DFT results

| Crystal | Space group | Case | measured | Theory | Remark | Electron affinity (EA) [eV] |
|---|---|---|---|---|---|---|
| MnPtSe2S2 | - | sheet | - | DFT-LDA | - | 5.6 |
| KAlF4 | I-4m2 | (100) surface, 18.3 Å film | - | r2SCAN+rVV10 | - | 2.1 |
| AlAs | - | film with its surfaces parallel to the (10-10) planes, thickness ~14 Å, P replacing the outermost As atoms | - | HSE | - | 3.7 |
| Ti2N2ClBr | Pmm2 | sheet, 3 layers | - | r2SCAN+rVV10 | doubtful | 5.6 |
| ordered Ge$_{0.5}$Si$_{0.5}$O$_2$ | C222$_1$, no. 20 | (110) facet, 15.0 Å thick film | - | HSE06@PBE | - | 3.5 |
| ordered Mg$_{0.5}$Zn$_{0.5}$Se | - | film with its surfaces parallel to the (11-20) planes, t$_{film}$ ≈ 8 Å, surface ∥ parent {110}_cubic, outermost Se → Te | - | GGA-PBEsol | - | 3.6 |
| epsilon-In$_2$S$_3$ | - | (0001) facet, 11.7 Å thick film | - | PBE0@PBE | - | 5.4 |
| ordered In$_{0.5}$Al$_{0.5}$P | R3m, no. 160 | (11-20) facet, 8.0 Å thick film | - | HSE | - | 3.8 |
| Al2GeSiO7 | Cm | (010) surface, 7.8 Å film | - | SCAN | - | 4.2 |
| AlN | - | film with its surfaces parallel to the (10-10) planes, ~14 Å thick | - | GGA-PBE | - | 2.9 |
| BAlN2 | Pmn21 | (100) surface, 9.9 Å film | - | GGA-PBEsol | - | 2.3 |
| Al$_2$CaSi$_2$ | P-3m1, no. 164 | (11-20) facet, 8.3 Å thick film | - | DFT-LDA | - | 3.5 |
| CaCdF4 | Pmmn | (100) surface, 5.8 Å film | - | PBE+D3 | - | 3.2 |
| In2Ga2AlAs5 | R3m | (11-20) surface, 6.3 Å film | - | GGA-PBE | - | 4.6 |
| In3PAsSb | Imm2 | (010) surface, 4.4 Å film | - | r²SCAN | - | 3.7 |
| zinc-blende InP | F-43m, no. 216 | (110) facet, 8.3 Å thick film | electron affinity = 4.4 eV ((110) face, derived from the photoelectric threshold) | HSE06@PBE | - | 3.7 |